First-principles data

Within PET-MAD-S 1.6 (machine-learned potential), In2ZnLa3 (P4/mmm) (+0.75% (001) biaxial strain) (remark: without LO-TO splitting) is found to have a top zone-centre optical mode of 115 cm-1.
Within PBEsol, LiCaN (Pnma) (remark: without LO-TO splitting) is found to have a top zone-centre optical mode of 626 cm-1.
Within PET-OMat-S (machine-learned potential), Cd2OTe (I-42d) (remark: without LO-TO splitting) is found to have a top zone-centre optical mode of 376 cm-1.
Within AM05, BaRuAs (P4/nmm) (remark: doubtful: it relaxed to a cell whose proportions differ from the given one's by over 8%; without LO-TO splitting) is found to have a top zone-centre optical mode of 264 cm-1.
SrZnO2 (R-3m) (+2% biaxial strain in the (10-10) plane) was studied in r2SCAN+D4 (remark: without LO-TO splitting), where its top zone-centre optical mode equals 749 cm-1.
Within PBEsol, CdMg2Se2Te (Cmc21) (-1% axial strain in the [100] direction) (remark: without LO-TO splitting) is found to have a top zone-centre optical mode of 286 cm-1.
Within HSE06, Bi2AgAsS2 (I-4m2) (at p = 1 GPa) (remark: without LO-TO splitting) is found to have a top zone-centre optical mode of 235 cm-1.
Within r2SCAN, Al3BAs3Sb (P3m1) (remark: doubtful: differences from other cells or methods may come from unequal k-meshes, smearings or other settings; without LO-TO splitting) is found to have a top zone-centre optical mode of 558 cm-1.
Sc2N (R-3m) was studied in r2SCAN (remark: without LO-TO splitting), where its top zone-centre optical mode equals 470 cm-1.
Within PBEsol, CuAu-I Ga0.5Al0.5As (at p = 2 GPa) (remark: without LO-TO splitting) is found to have a top zone-centre optical mode of 378 cm-1.
LaSeF (R-3m) (lattice parameters set to LaSF values) was studied in r2SCAN (remark: without LO-TO splitting), where its top zone-centre optical mode equals 380 cm-1.
FePTe (P21/c) was studied in MACE-MPA-0 (machine-learned potential) (remark: without LO-TO splitting), where its top zone-centre optical mode equals 312 cm-1.
Experimentally, VInO4 (Cmcm) has a highest zone-centre phonon of 918 cm⁻¹ (Raman). Within PET-OMAD-S (machine-learned potential), VInO4-III (remark: without LO-TO splitting) is found to have a top zone-centre optical mode of 922 cm-1.
α-SeO2 (-3% (001) biaxial strain) was studied in MACE-MPA-0+D3(BJ) (machine-learned potential) (remark: without LO-TO splitting), where its top zone-centre optical mode equals 860 cm-1.
Within HSE06, MoHgInF6 (P312) (on the lattice of MoZnInF6) (remark: without LO-TO splitting) is found to have a top zone-centre optical mode of 500 cm-1.
AlGa2P2Sb (I-4m2) (at p = 4.5 GPa) was studied in r2SCAN (remark: without LO-TO splitting), where its top zone-centre optical mode equals 447 cm-1.
Within r2SCAN, Pt2Hf2Ca (I4/mmm) (remark: without LO-TO splitting) is found to have a top zone-centre optical mode of 188 cm-1.
ScYGe2O7 (C2) was studied in SevenNet-0+D3(BJ) (machine-learned potential) (remark: without LO-TO splitting), where its top zone-centre optical mode equals 855 cm-1.
As2S2Te (R3m) was studied in r2SCAN+rVV10 (remark: without LO-TO splitting), where its top zone-centre optical mode equals 288 cm-1.
ordered Mg0.5Cd0.5S (R-3m) was studied in N12 (remark: without LO-TO splitting), where its top zone-centre optical mode equals 391 cm-1.
Within PBEsol, ordered In0.25Al0.75As0.5Sb0.5 (R3m) (-3% (0001) biaxial strain) (remark: without LO-TO splitting) is found to have a top zone-centre optical mode of 372 cm-1.
Within GFN1-xTB (tight binding), Al2Ga3BAs6 (P3m1) ((0001) in-plane biaxial strain of +1.6%, no out-of-plane cell relaxation) (remark: without LO-TO splitting) is found to have a top zone-centre optical mode of 577 cm-1.
Within vdW-DF2, TaTe2 (P63/mmc) (on the lattice of VTe2) (remark: without LO-TO splitting) is found to have a top zone-centre optical mode of 193 cm-1.
NiLa2Ba (R3m) was studied in PBEsol (remark: without LO-TO splitting), where its top zone-centre optical mode equals 149 cm-1.
Within r2SCAN, GaCdCuS3 (Cm) (+3% (001) biaxial strain) (remark: without LO-TO splitting) is found to have a top zone-centre optical mode of 366 cm-1.
ZnPtNb (P-6m2) was studied in HISS (remark: without LO-TO splitting), where its top zone-centre optical mode equals 245 cm-1.
Within PBEsol, post-perovskite PtCaO3 (remark: without LO-TO splitting) is found to have a top zone-centre optical mode of 660 cm-1.
NiSe2 (P-3m1) (+2.4% (0001) biaxial strain) was studied in r2SCAN+D3(BJ) (remark: without LO-TO splitting), where its top zone-centre optical mode equals 264 cm-1.
TiTlAuAg2Te4 (P-42m) was studied in PBEsol (remark: without LO-TO splitting), where its top zone-centre optical mode equals 268 cm-1.
In experiments on SiC (3-layer polytype, F-43m) at ambient pressure, the highest zone-centre phonon is 795 cm⁻¹ (Raman). Within r2SCAN, 6H-SiC (P63mc) (at 7.5 GPa) (remark: without LO-TO splitting) is found to have a top zone-centre optical mode of 986 cm-1.
BiInO4 (P2/c) (+1.5% (001) biaxial strain) was studied in r2SCAN (remark: without LO-TO splitting), where its top zone-centre optical mode equals 650 cm-1.
ordered Ba0.2Ca0.8O (C2/m) was studied in rigid-ion Morse (force field) (remark: without LO-TO splitting), where its top zone-centre optical mode equals 534 cm-1.